Compound & Symmetry & Case & Theory & E_form [eV atom⁻¹] & experiment \\
\hline
MoTcF7 & C2 & - & r2SCAN+U & -2.52 & - \\
LiZnAlF6 & #163 & - & r²SCAN & -3.30 & - \\
KCuTi2S4 & #166 & non-spin-polarized & r²SCAN & -1.30 & - \\
NaPdPtZn3 & #187 & - & r²SCAN & -0.45 & - \\
V2MoN3 & #194 & - & GGA-PBE & -0.91 & - \\
Ca2SbTeI5 & C2/m & - & r2SCAN+rVV10 & -1.31 & - \\
KAl2PS6 & #97 & - & r²SCAN & -1.04 & - \\
Cs2TiTeO6 & #225 & - & r²SCAN & -1.72 & - \\
Cs2HfBr4F2 & #139 & - & r2SCAN+rVV10 & -2.50 & - \\
LaRh3Be2 & #191 & - & r²SCAN & -0.69 & - \\
Mn2Co4BeSi & #123 & - & GGA-PBE & -0.29 & - \\
chromium monosulfide (CrS) & #129 & - & r2SCANh & -0.88 & CrS (phase not stated): formation enthalpy = -155.7 kJ/mol (298 K) \\
La2Ni5C3 & #127 & - & GGA-PBE & -0.30 & - \\
LiOH·H2O & #6 & - & r²SCAN & -1.34 & LiOH(H2O) (C2/m): formation enthalpy = -188.77 kcal/mol, or -1.3643 eV/atom (single crystal, 298 K) \\
Fe3Al & P63/mmc & - & GGA-PBE & -0.17 & Fe3Al (Fm-3m): formation enthalpy = -78 kJ/mol, or -0.202 eV/atom (assessed experimental data) \\
inverse Heusler Mn2CoGe & - & - & GGA-PBE & -0.12 & - \\
ZnMn3O4 & #156 & - & r2SCAN+U & -1.89 & - \\
Ta6Cu5Al5Si2 & C2/m & - & GGA-PBE & -0.35 & - \\
CrReF7 & #107 & - & r2SCAN+U & -2.47 & - \\
carbon dioxide (CO2) & #164 & - & r2SCAN+D4 & -1.32 & - \\
thorium monophosphide (ThP) & #225 & - & r²SCAN & -1.74 & formation enthalpy = -83.2 kcal/mol (single crystal, 298 K) \\
Nb4Co5Sb5 & #82 & - & r²SCAN & -0.37 & - \\
cadmium metatantalate (CdTa2O6) & #41 & - & r²SCAN & -2.72 & - \\
ReCoB & P-62m & - & r²SCAN & -0.15 & - \\